Benchmark for CsCl-type LaZn (Pm-3m)

Formation energy
- calculated, PET-OMat-S (machine-learned potential): -0.327 eV/atom
- calculated, the RPA on formation and cohesion (on PBEsol's orbitals): -0.3 eV/atom
- calculated, r2SCAN+SOC: -0.327 eV/atom
- calculated, DFT-PBE: -0.316 eV/atom
- calculated, DFT-PBEsol: -0.283 eV/atom
- calculated, rSCAN: -0.321 eV/atom
- calculated, AM05: -0.182 eV/atom
- calculated, r2SCAN+rVV10: -0.319 eV/atom
- calculated, PBE+D3: -0.294 eV/atom
- calculated, PBEsol+D3(BJ): -0.253 eV/atom
- calculated, PET-OMAD-S (machine-learned potential): -0.352 eV/atom
- calculated, DFT-r2SCAN: -0.329 eV/atom
- calculated, PET-MAD-S 1.6 (machine-learned potential): -0.317 eV/atom
- calculated, PBE+D3(BJ): -0.295 eV/atom
- measured: -59.99 kJ/mol, or -0.3109 eV/atom (formation enthalpy, powder, 298 K, solution calorimetry in liquid tin)

Volume
- calculated, rSCAN: 26.33 Å³/atom
- calculated, BLYP: 28.22 Å³/atom
- calculated, WC: 25.14 Å³/atom
- calculated, CHGNet 0.3.0 (machine-learned potential): 26.52 Å³/atom
- calculated, rev-vdW-DF2: 25.95 Å³/atom
- calculated, DFT-r2SCAN: 26.44 Å³/atom
- calculated, DFT-HSE06: 27.07 Å³/atom
- calculated, PW91: 26.53 Å³/atom
- calculated, DFT-PBE: 26.65 Å³/atom
- calculated, MS2: 25.42 Å³/atom
- calculated, AM05: 25.11 Å³/atom
- calculated, DFT-PBEsol: 25.11 Å³/atom
- calculated, PET-MAD-S 1.6 (machine-learned potential): 26.23 Å³/atom
- calculated, DFT (LDA): 24.77 Å³/atom
- measured: 26.37 Å³/atom (diffraction)

Lattice constant a
- calculated, DFT-PBE: 3.763 Å
- calculated, DFT-r2SCAN: 3.753 Å
- measured: 3.76 Å (diffraction)
- measured: 3.758 Å (cubic)
- measured: 3.75 Å (B2 (CsCl type))
- measured: 3.759 Å (CsCl type, 298 K)

Band gap
- calculated, r2SCAN+rVV10: 0.00 eV
- calculated, rev-vdW-DF2: 0.00 eV
- calculated, PBE+D3: 0.00 eV
- calculated, DFT-HSE06: 0.00 eV
- calculated, LDA (VWN): 0.00 eV
- calculated, mBEEF: 0.00 eV
- calculated, PBE+D3(BJ): 0.00 eV
- calculated, DFT-PBE: 0.00 eV
- calculated, DFT-r2SCAN: 0.00 eV
- calculated, r2SCAN+SOC: 0.00 eV
- calculated, MS2: 0.00 eV
- calculated, BLYP: 0.00 eV
- calculated, DFT-PBEsol: 0.00 eV
- calculated, WC: 0.00 eV
- measured: 0 eV (B2, a metal, no gap)